DFT results

Sn (P63/mmc)
functional: GGA-PBE
volume: 36.8 Å³/atom
measured: Sn (I41/amd): volume 27.05 Å³/atom (diffraction)

ordered Rb0.5K0.5LuS2 (C2/m)
functional: PET-OMat-S (machine-learned potential)
volume: 25.8 Å³/atom

LaZrBr2 (R3m), +1% biaxial strain in the (0001) plane
functional: LDA (VWN)
average vF: 1.004 10⁵ m/s

Pt3Cd3In2 (Pmm2)
functional: GGA-PBE
volume: 18.9 Å³/atom

BaSrTa2O6 (P4/mmm), +1.6% uniaxial strain along [100]
functional: GGA-PBEsol
remark: doubtful: the k-mesh, or the interpolation on it, may be too coarse
N(EF): 0.233 states/eV per atom

TiVCo2Si2 (Pmc21), -2.4% uniaxial strain along [001]
functional: GGA-PBE
a-axis lattice constant: 3.666 Å
b-axis lattice constant: 6.900 Å
c-axis length: 5.878 Å
mass density: 6.094 g/cm3
mean distance to the closest neighbouring atom: 2.352 Å
minimum first-shell distance around Co: 2.244 Å

SiO2 (P6222), -2.4% uniaxial strain along [1-100]
functional: GGA-PBEsol
CBM effective mass: 0.52 m_0
measured: SiO2 (amorphous): electron mass 0.5 m_e (film, tunnelling effective mass, thermally grown thin oxide, Fowler-Nordheim tunnelling)

ZrSiC2 (P3m1)
functional: GGA-PBE
lowest q = 0 optical phonon frequency ν_opt (minus sign if imaginary): 31.37 cm^-1